First-principles data

We ran SevenNet-l3i5 (machine-learned potential) on NdScAs (I4/mmm) and found that its GH is 32.66 GPa, its polycrystalline Young's modulus (Hill) is 84.67 GPa, its elastic tensor component C11 is 93.01 GPa, its elastic tensor component C12 is 59.75 GPa, its elastic tensor component C13 is 45.62 GPa and its elastic tensor component C33 is 139.5 GPa.
We ran DFT (r2SCAN) on Ti6MgS2 (P-62m) and found that its density is 4.437 g/cm^3, its average nearest-neighbour interatomic distance is 2.562 Å, its a is 6.755 Å, its lattice parameter c is 3.557 Å and its mean distance between the magnesium site and the 6 closest atoms is 2.553 Å.
We ran HSEsol on MnCo2Pd (P3m1) and found that its calculated band gap Eg is 0.00 eV.
In the lab, unstrained PtFe (P4/mmm) shows a net moment of 1.7 μB/atom. We ran r²SCAN+rVV10 on L10 PtFe (P4/mmm) (+0.8% biaxial strain in the (001) plane) (remark: not the ground state) and found that its magnetization M is 0.00 μ_B/atom.
When RbLi2CrO4 (I-42m) (no spin) is calculated with vdW-DF-cx, the density of states within about 0.4 eV of the Fermi energy is 0.659 states/eV per atom.
We ran DFT-PBEsol on HfN4RuTiZr (P2/m) (+1.5% biaxial strain in the (001) plane) and found that its density of states within about 0.2 eV of the Fermi energy is 0.709 states/eV per atom, its strain energy is 5.497 meV atom⁻¹ and its ⟨σ∥⟩ (tension positive) is 5.784 GPa.
When HfZrMo4O16 (C2) (+0.5% biaxial strain in the (001) plane) is calculated with hybrid DFT (HSE06), the calculated band gap Eg is 4.32 eV.
We ran PBEsol+DMFT on Co6TaTi (Pmm2) and found that its maximum dynamically screened moment of a d shell in the paramagnetic state is 0.338 μB, its largest instantaneous d-shell magnetic moment is 1.616 μB and its m*/m_band is 1.575.
We ran SevenNet-0+D3(BJ) (machine-learned potential) on Ba2OS3Ti (Immm) (remark: without LO-TO splitting) and found that its highest-frequency Γ mode without LO–TO splitting is 326 cm-1.
When Nb5Ru (P4/mmm) (-1% biaxial strain in the (001) plane) is calculated with MACE-MPA-0 (machine-learned potential), the strain energy is 4.167 meV atom⁻¹ and the ⟨σ∥⟩ (tension positive) is -3.877 GPa.
We ran OFR2 on CrPPd5 (P4/mmm) and found that its density of states within about 0.2 eV of the Fermi energy is 0.693 states/eV per atom, its degree of spin polarisation around EF is 76.59 % and its highest spin magnetic moment among all atomic sites is 3.354 μB.
We ran DFT (r2SCAN) on CuTiZr (Cmmm) and found that its bulk modulus B is 121 GPa.
We ran DFT-PBEsol on AlInSe8W2 (Cm) and found that its calculated band gap Eg is 0.00 eV.
We ran DFT-PBEsol on Ni9Sn2Zn (P4/mmm) and found that its bulk modulus B is 193 GPa.
We ran DFT-PBEsol on CrRh10V (Imm2) and found that its atomic volume is 13.2 Å³/atom.
We ran TM on TlRuCrO6 (P-31m) (remark: doubtful: it includes the strain energy of another functional's geometry) and found that its formation energy is -1.19 eV/atom.